{"compound": "MgHgZn3Se5", "space_group": "Imm2", "method": "PBEsol", "mean electron effective mass [m_e]": 0.08}
{"compound": "AgAlGeSe4", "space_group": "I-4", "method": "r2SCAN", "computed band gap [eV]": 1.77, "expt.": "AgAlGeSe4 (phase not stated): band gap 2.02 eV"}
{"compound": "RuIrAg3Al5", "space_group": "Cm", "system": "on the lattice of RuIrCu3Al5", "method": "HSE06", "computed band gap [eV]": 0.00}
{"compound": "cubic perovskite CaO3V", "system": "lattice fixed to that of SrVO3", "method": "AM05+U", "density of states within about 0.2 eV of the Fermi level [states/eV per atom]": 0.298, "spin polarisation near the Fermi level [%]": 100, "largest spin moment on one atom [μB]": 1.126}
{"compound": "InSbTe4", "space_group": "P-1", "method": "BEEF-vdW", "remark": "doubtful: it includes the strain energy of another functional's geometry", "formation energy [eV/atom]": -0.04}
{"compound": "CaCu2F8Sr", "space_group": "I422", "system": "lattice fixed to that of SrCaAg2F8", "method": "r2SCAN", "net magnetic moment [μB/atom]": 0.17}
{"compound": "ErRbS2", "space_group": "R-3m", "method": "r2SCAN", "net magnetic moment [μB/atom]": 0.75}
{"compound": "Hf3SSeTe4", "space_group": "P3m1", "system": "-1.6% biaxial strain in the (0001) plane", "method": "r2SCAN+D3(BJ)", "strain normal to the (0001) plane [%]": 0.868}
{"compound": "H4SnNI3", "space_group": "R3", "method": "PBEsol", "hole mass (harmonic mean over directions) [m_e]": 0.156}
{"compound": "CsSrCaO6Br", "space_group": "R3", "method": "r2SCAN", "mean electron effective mass [m_e]": 0.91}
{"compound": "Ba2CuInO3S", "space_group": "P4/nmm", "system": "+1.5% shear strain between [110] and [001]", "method": "HSE06", "remark": "doubtful: the cells may differ in a second way, such as a distortion that only some of them made, so their differences needn't come from the stated change", "computed smallest direct gap [eV]": 1.709}
{"compound": "NbO7ScY2", "space_group": "Cmcm", "method": "optPBE-vdW", "remark": "doubtful: it includes the strain energy of another functional's geometry", "formation energy [eV/atom]": -3.48}
{"compound": "LiZn2GaO4", "space_group": "I-42m", "method": "PBEsol", "lowest optical phonon at the zone centre (negative if imaginary) [cm⁻¹]": 149.0, "mean electronic relative permittivity": 3.999, "long-wavelength refractive index (mean over directions)": 2.000}
{"compound": "Ni3S4Sn", "space_group": "P-43m", "method": "LAK", "density of states within about 0.2 eV of the Fermi level [states/eV per atom]": 0.910}
{"compound": "SrPt2GaAl", "space_group": "I-4m2", "method": "MACE-MPA-0 (machine-learned potential)", "volume [Å³/atom]": 20.4}
{"compound": "Al2PSb", "space_group": "I-42d", "method": "HSE06", "mean electron effective mass [m_e]": 0.32}
{"compound": "Al5Mn2Sc", "space_group": "I4/mmm", "method": "PET-OMat-S (machine-learned potential)", "bulk modulus [GPa]": 103}
{"compound": "delta′-NbN", "space_group": "P63/mmc", "system": "at 1.5 GPa", "method": "PBEsol", "volume [Å³/atom]": 10.6, "expt.": "NbN (P63/mmc) at ambient pressure: volume 10.55 Å³/atom (diffraction)"}
{"compound": "Hf4AlC2Se", "space_group": "P-6m2", "method": "PBEsol", "formation energy [eV/atom]": -1.00}
{"compound": "Fe5Ga2Ge", "space_group": "I4/mmm", "system": "lattice fixed to that of Fe5Si2Ge", "method": "PBEsol", "computed band gap [eV]": 0.00}
{"compound": "MgMnRu2", "space_group": "R-3m", "method": "MS-B86bl", "net magnetic moment [μB/atom]": 0.00}
{"compound": "MgS2Zn", "space_group": "Pmc2_1", "system": "-1.2% [010] uniaxial strain", "method": "PET-OMAD-S+D3(BJ) (machine-learned potential)", "energy relative to the unstrained cell [meV/atom]": 0.590, "uniaxial stress, positive in tension [GPa]": -0.754}
{"compound": "Co2InSr2", "space_group": "Immm", "system": "FM state", "method": "HSE06", "formation energy [eV/atom]": -0.05}
{"compound": "Br2CsNa", "space_group": "P4/nmm", "system": "lattice fixed to that of CsAgBr2", "method": "PBEsol+D3(BJ)", "mean electron effective mass [m_e]": 0.32}
{"compound": "O4Ru", "space_group": "C2/c", "system": "(001) in-plane biaxial strain of +2%", "method": "r2SCAN+rVV10", "mean electron effective mass [m_e]": 2.28}
{"compound": "Ta4V3", "space_group": "R-3", "method": "PBEsol", "volume [Å³/atom]": 15.7}
{"compound": "Mg2N4TaZr", "space_group": "Imma", "system": "Imma atomic arrangement with 62% mixed pairs", "method": "r2SCAN", "density of states within about 0.4 eV of the Fermi level [states/eV per atom]": 0.136, "energy relative to the P2/m order [meV/atom]": 17.40}
{"compound": "Mo3Ru4Co", "space_group": "Cmm2", "method": "WC", "density of states within about 0.2 eV of the Fermi level [states/eV per atom]": 0.940}
{"compound": "Co12Mo2TaW", "space_group": "P-6m2", "system": "(0001) in-plane biaxial strain of +2%", "method": "PBEsol", "density of states within about 0.4 eV of the Fermi level [states/eV per atom]": 0.919, "spin polarisation near the Fermi level [%]": -6.18, "largest spin moment on one atom [μB]": 0.284, "energy relative to the unstrained cell [meV/atom]": 15.18, "mean in-plane stress, positive in tension [GPa]": 10.63}
{"compound": "HfMoO5", "space_group": "Amm2", "system": "at 2 GPa", "method": "HSE06", "remark": "doubtful", "computed smallest direct gap [eV]": 0.454}
{"compound": "Ba2O7Sb2", "space_group": "C2/m", "system": "lattice fixed to that of Ba2As2O7", "method": "PBEsol", "mean electron effective mass [m_e]": 0.47}
{"compound": "BaHf2O6Sr", "space_group": "P4/mmm", "method": "PBEsol", "computed band gap [eV]": 3.62}